{"formula": "rhombohedral C2SiTi", "sg": "R3m, rhombohedral", "case": "ε_biax = +1.5% in the (0001) plane", "xc": "GGA-PBEsol", "computed minimum direct band gap [eV]": 1.403}
{"formula": "hexagonal AsHgK", "sg": "P63/mmc, hexagonal", "xc": "HSE", "computed energy band gap [eV]": 0.00, "measured": "band gap = 0.14 eV (single crystal, thermal activation fit of resistivity)"}
{"formula": "α-germanium", "case": "ε_biax = +0.75% in the (001) plane", "xc": "PW91", "cell volume per atom [Å3/atom]": 24.1, "measured": "unstrained Ge (Fd-3m): volume = 22.63 Å³/atom (298 K, diffraction)"}
{"formula": "LiPtAl2", "sg": "Fm-3m", "xc": "PET-OMAD-S (machine-learned potential)", "remark": "without LO-TO splitting", "maximum zone-center phonon frequency (no LO-TO splitting) [1/cm]": 418}
{"formula": "Na3As-type sodium phosphide", "xc": "GGA-PBEsol", "remark": "without LO-TO splitting", "maximum zone-center phonon frequency (no LO-TO splitting) [1/cm]": 237}
{"formula": "orthorhombic AgAl2Cu", "sg": "Pmm2, orthorhombic", "xc": "MACE-MPA-0 (machine-learned potential)", "formation enthalpy [eV per atom]": -0.06}
{"formula": "low quartz (silica)", "xc": "rigid-ion Morse (force field)", "total energy with respect to the rutile-type structure [meV per atom]": -258.9}
{"formula": "Ti2AlN", "sg": "P63/mmc", "xc": "revPBE", "DOS within ~0.2 eV of E_F [states/eV per atom]": 0.465}
{"formula": "trigonal GaN2Ta", "sg": "P3m1, trigonal", "xc": "GGA-PBEsol", "elastic modulus C13 [GPa]": 134.0, "elastic modulus C33 [GPa]": 409.8, "elastic modulus C44 [GPa]": 40.11, "intraband plasma frequency ω_p (isotropic average) [eV]": 4.037, "in-plane Drude plasma frequency [eV]": 3.772, "bare c-axis plasma frequency ω_p,c [eV]": 4.519}
{"formula": "hexagonal titanium monoselenide (TiSe)", "sg": "P-6m2, hexagonal", "case": "cell parameters taken from TiS", "xc": "PW91", "DOS within ~0.2 eV of E_F [states/eV per atom]": 0.179, "Fermi velocity averaged over the Fermi surface [10⁵ m/s]": 2.641}
{"formula": "hexagonal Al2CuTi", "sg": "P-6m2, hexagonal", "xc": "r²SCAN", "ρ_0λ averaged over transport directions [10⁻¹⁶ Ω m²]": 15.54, "bulk resistivity × MFP, basal plane [10⁻¹⁶ Ω m²]": 11.31, "bulk resistivity × MFP, c direction [10⁻¹⁶ Ω m²]": 61.63, "ν_H": 0.233, "aggregate compressional wave velocity V_P [km/s]": 6.947, "polycrystalline shear wave velocity [km/s]": 4.097}
{"formula": "tetragonal BiGaN2", "sg": "P-4m2, tetragonal", "xc": "GGA-PBEsol", "remark": "without LO-TO splitting", "maximum zone-center phonon frequency (no LO-TO splitting) [1/cm]": 519}
{"formula": "rock-salt calcium selenide", "sg": "Fm-3m, cubic", "case": "under uniaxial strain of +1.5% in the [001] direction", "xc": "GGA-PBE", "hole eff. mass (directional harmonic avg.) [mₑ]": 0.405, "ΔE vs. the undeformed cell [meV per atom]": 1.742, "uniaxial stress (tension positive) [GPa]": 1.340}
{"formula": "CaZn2P2", "sg": "P-3m1", "xc": "PBEsol+D3(BJ)", "remark": "doubtful: it includes the strain energy of another functional's geometry", "formation enthalpy [eV per atom]": -0.72}
{"formula": "hexagonal AlCu6Rh", "sg": "P-6m2, hexagonal", "xc": "GGA-PBE", "formation enthalpy [eV per atom]": -0.08}
{"formula": "Ir2GeSi", "sg": "Fm-3m", "xc": "GGA-PBE", "remark": "doubtful", "net magnetic moment μ [μB per atom]": 0.00}